Fe6AlGaSi4 (I4/mmm), -1.5% [001] uniaxial strain by DFT (PBEsol) -> density of states within about 0.4 eV of the Fermi energy 0.626 states/eV per atom, strain energy per atom 2.300 meV per atom, σ (uniaxial, tension positive) -4.824 GPa
Cu2HgPbS4 (I-42m), under biaxial strain of +2% in the (001) plane by WC -> lowest optical-branch frequency at the BZ center (negative for an imaginary mode) 44.83 1/cm
CaSn2Sb (P4/mmm), -4.5% biaxial strain in the (001) plane by r2SCAN+D3(BJ) -> calculated band-gap energy 0.00 eV
K3Mg2BiO6 (C2/m) by PBEsol+SOC -> calculated band-gap energy 2.20 eV
MnCo (Pmma), under biaxial strain of -0.5% in the (001) plane by mBEEF -> density of states within about 0.2 eV of the Fermi energy 0.738 states/eV per atom, mean Fermi speed 3.429 10⁵ m/s, strain energy per atom 1.062 meV per atom, mean in-plane stress σ∥ (positive = tensile) -3.276 GPa
GdPd2In (Fm-3m), under biaxial strain of +1% in the (001) plane by PET-OMat-S (machine-learned potential) (remark: without LO-TO splitting) -> maximum zone-center phonon frequency (no LO-TO splitting) 131 1/cm
monoclinic calcium dicarbide-III by DFT-LDA -> volume 15.1 Å3/atom; vs experimental value: CaC2 (P-1): volume = 16.32 Å³/atom (diffraction)
Ca4SnTe5 (I4/mmm) by MACE-MPA-0 (machine-learned potential) (remark: without LO-TO splitting) -> maximum zone-center phonon frequency (no LO-TO splitting) 167 1/cm